Simulation summary

## RuO2 [C2/m]
r2SCAN results
a-axis lattice constant: 13.93 angstrom
b-axis lattice constant: 3.094 angstrom
cell length c: 4.647 angstrom
crystallographic density Dx: 6.633 g/cm3
mean nearest-neighbour (NN) spacing: 1.935 angstrom
β angle of the conventional unit cell: 93.73 deg
lab value: RuO2 (tetragonal, P42/mnm): density = 6970 kg/m³ (298 K)

## BaIn2O4 [Fd-3m]
r2SCAN results
a-axis lattice constant: 9.667 angstrom
crystallographic density Dx: 6.337 g/cm3
mean nearest-neighbour (NN) spacing: 2.260 angstrom
average bond length from In to its 6 closest atoms: 2.228 angstrom

## HfPdIn [P31m], Sn replacing In (Sn_In), 1 of 9 replaced
r2SCAN results
a-axis lattice constant: 7.565 angstrom
cell length c: 3.451 angstrom
average distance from the dopant site to its 4 nearest neighbors: 2.729 angstrom
relative change in mean atomic volume: -0.220 %

## CaF2-type NiSi2, Mo replacing Ni (Mo_Ni), 1 of 16 replaced
r2SCAN results
a-axis lattice constant: 5.408 angstrom
average distance from the dopant site to its 8 nearest neighbors: 2.435 angstrom
relative change in mean atomic volume: 1.601 %

## FeCo5Ni2 [I4/mmm]
r2SCAN results
a-axis lattice constant: 3.483 angstrom
cell length c: 14.31 angstrom
crystallographic density Dx: 8.948 g/cm3
mean nearest-neighbour (NN) spacing: 2.463 angstrom
minimum interatomic distance: 2.463 angstrom

## K2PtAs2 [Cmcm]
r2SCAN results
a-axis lattice constant: 6.437 angstrom
b-axis lattice constant: 14.29 angstrom
cell length c: 6.127 angstrom
crystallographic density Dx: 4.988 g/cm3
mean nearest-neighbour (NN) spacing: 2.804 angstrom
minimum interatomic distance: 2.424 angstrom
lab value: a = 6.465 Å (on the paper's own axes)

## C54 TiSi2, Pb replacing Si (Pb_Si), 1 of 24 replaced
r2SCAN results
a-axis lattice constant: 4.827 angstrom
b-axis lattice constant: 8.312 angstrom
cell length c: 8.591 angstrom
average distance from the dopant site to its 10 nearest neighbors: 2.795 angstrom
relative change in mean atomic volume: 2.923 %

## Nb3Te [Pm-3n], N substituting for Te, 1 in 8
r2SCAN results
a-axis lattice constant: 5.253 angstrom
average distance from the dopant site to its 12 nearest neighbors: 3.004 angstrom
relative change in mean atomic volume: -0.884 %

## Ta4MoSSe9 [Cm], Sb replacing Se (Sb_Se) (site 9 of 9), 1 of 27 replaced
r2SCAN+D3(BJ) results
a-axis lattice constant: 5.920 angstrom
b-axis lattice constant: 3.418 angstrom
cell length c: 31.93 angstrom
average distance from the dopant site to its 3 nearest neighbors: 2.739 angstrom
relative change in mean atomic volume: 0.347 %

## CoRhAs2 [Pmn21]
r2SCAN results
a-axis lattice constant: 3.540 angstrom
b-axis lattice constant: 5.487 angstrom
cell length c: 5.963 angstrom
crystallographic density Dx: 8.936 g/cm3
mean nearest-neighbour (NN) spacing: 2.372 angstrom
average bond length from Co to its 10 closest atoms: 2.632 angstrom

## Ta4W3Mo [Pmmm], Pb replacing Ta (Pb_Ta) (next to 4 Mo and 4 W), 1 of 16 replaced
r2SCAN results
a-axis lattice constant: 3.227 angstrom
b-axis lattice constant: 4.581 angstrom
cell length c: 9.151 angstrom
average distance from the dopant site to its 8 nearest neighbors: 2.855 angstrom
relative change in mean atomic volume: 0.910 %

## LaY4 [R-3m]
r2SCAN results
a-axis lattice constant: 3.642 angstrom
cell length c: 44.29 angstrom
crystallographic density Dx: 4.841 g/cm3
mean nearest-neighbour (NN) spacing: 3.597 angstrom
minimum interatomic distance: 3.586 angstrom

## YScAl4 [F-43m], Zr replacing Sc (Zr_Sc), 1 of 8 replaced
r2SCAN results
a-axis lattice constant: 7.709 angstrom
average distance from the dopant site to its 16 nearest neighbors: 3.221 angstrom
relative change in mean atomic volume: -0.219 %

## SrBiAs [Cmcm]
r2SCAN results
a-axis lattice constant: 4.528 angstrom
b-axis lattice constant: 18.49 angstrom
cell length c: 4.410 angstrom
crystallographic density Dx: 6.684 g/cm3
mean nearest-neighbour (NN) spacing: 3.016 angstrom
minimum interatomic distance: 2.569 angstrom

## KAgF4 [I4/mcm], Hg replacing Ag (Hg_Ag), 1 of 4 replaced
HSE06 results
a-axis lattice constant: 5.985 angstrom
cell length c: 11.73 angstrom
relative change in mean atomic volume: 0.896 %

## TaP [I41md], Hf substituting for Ta, 1 in 18
r2SCAN results
a-axis lattice constant: 3.329 angstrom
cell length c: 11.44 angstrom
average distance from the dopant site to its 6 nearest neighbors: 2.570 angstrom
relative change in mean atomic volume: 0.624 %